First-principles data

Within r2SCAN0, Reuss's bound, as under hydrostatic pressure, alpha-B<sub>3</sub>BiO<sub>6</sub> (C2) is found to have a compression modulus of 32 GPa. When it is measured, the bulk modulus is 38 GPa (high-pressure powder XRD).
hübnerite (MnO<sub>4</sub>W) was studied in RPBE, Reuss's bound, as under hydrostatic pressure, where its compression modulus equals 90 GPa. Experimentally, it has a bulk modulus of 131 GPa (single crystal, high-pressure single-crystal diffraction of Macavei and Schulz).
Within BLYP, Bi2ZnB2O7 (Pba2) is found to have a compression modulus of 78 GPa.
Within vdW-DF3-opt2, wurtzite CdS is found to have a compression modulus of 58 GPa. As measured, it has a bulk modulus of 61.4 GPa (hexagonal, single crystal, 293 K, Reuss value from single-crystal elastic constants).
bcc Na (structure from r2SCAN relaxation) was studied in RPA, where its compression modulus equals 8 GPa. In experiments on Na (Im-3m), the bulk modulus is 6.3 GPa (bcc).
α-MoSi2 (I4/mmm) was studied in BLYP, where its compression modulus equals 170 GPa. Measurements on MoSi2 (I4/mmm) find a bulk modulus of 193.5 GPa (tetragonal, sample density 6.041 g/cm3, about 97% dense).
smithsonite (CO<sub>3</sub>Zn) (R-3c) was studied in BEEF-vdW, Reuss's bound, as under hydrostatic pressure, where its compression modulus equals 101 GPa. In the lab, it shows a bulk modulus of 124 GPa.
hexagonal La<sub>2</sub>O<sub>3</sub> was studied in rVV10, where its compression modulus equals 116 GPa. Experiment gives La2O3 (P-3m1) a bulk modulus of 113 GPa (powder, high-pressure equation of state).
Within revPBE, cubic Sc2O3 (Ia-3) is found to have a compression modulus of 158 GPa. Experiment gives it a bulk modulus of 154 GPa.
Within PBEsol, α-WB (I41/amd) is found to have a compression modulus of 362 GPa. As measured, it has a bulk modulus of 381 GPa (powder, radial X-ray diffraction in a diamond anvil cell to 36 GPa).
Within rev-vdW-DF2, hcp CrH is found to have a compression modulus of 256 GPa. Measurements on it find a bulk modulus of 248 GPa (298 K, DAC XRD compression).
A15 Cr<sub>3</sub>Si was studied in vdW-DF-cx, where its compression modulus equals 263 GPa.
Within r2SCAN, inverse spinel In<sub>2</sub>MgS<sub>4</sub> (Imma) is found to have a compression modulus of 74 GPa.
Within r2SCAN+D3, Reuss's bound, as under hydrostatic pressure, hcp Cd is found to have a compression modulus of 46 GPa. Experimentally, it has a bulk modulus of 46.7 GPa (hcp).
Co3O4 (Fd-3m) was studied in revPBE+D3 (remark: D3 may have made this false), where its compression modulus equals 210 GPa. In the lab, Co3O4 (Fd-3m) shows a bulk modulus of 190 GPa.
Within r2SCAN+D4, mullite-type Bi<sub>2</sub>Ga<sub>4</sub>O<sub>9</sub> is found to have a compression modulus of 107 GPa. Measurements on it find a bulk modulus of 102 GPa (synchrotron powder XRD in diamond anvil cell).
Within LDA, Mn<sub>7</sub>O<sub>12</sub>Si (I4<sub>1</sub>/acd) is found to have a compression modulus of 191 GPa.
Within vdW-DF3-opt2, rock-salt PbSe (Fm-3m) is found to have a compression modulus of 52 GPa. Experimentally, it has a bulk modulus of 54.1 GPa (298 K).
Within r2SCANh, fluorite-type SrCl2 (Fm-3m) is found to have a compression modulus of 38 GPa. As measured, it has a bulk modulus of 36.2 GPa.
tetragonal Br<sub>5</sub>CsPb<sub>2</sub> was studied in HSEsol, where its compression modulus equals 15 GPa. In experiments on it, the bulk modulus is 11.5 GPa (tetragonal layered, high-pressure diffraction).
orthorhombic perovskite GaLaO<sub>3</sub> was studied in PET-OMat, Reuss's bound at 300 K, on a structure that the potential relaxed and DFT didn't, where its compression modulus equals 146 GPa. Experiment gives GaLaO3 (Pnma) a bulk modulus of 172 GPa (isothermal equation of state from diffraction to 2.2 GPa).
dhcp La (P6<sub>3</sub>/mmc) was studied in vdW-DF-cx, where its compression modulus equals 28 GPa. Experimentally, La (P63/mmc) has a bulk modulus of 24.3 GPa (298 K, isothermal).
Within AM05, rock-salt RbBr (Fm-3m) is found to have a compression modulus of 11 GPa. Measurements on it find a bulk modulus of 13 GPa (NaCl structure, 298 K, adiabatic).
SrGeO3 (Pm-3m) was studied in revPBE+D3, where its compression modulus equals 166 GPa. Experiment gives it a bulk modulus of 194 GPa (powder X-ray diffraction in a diamond anvil cell).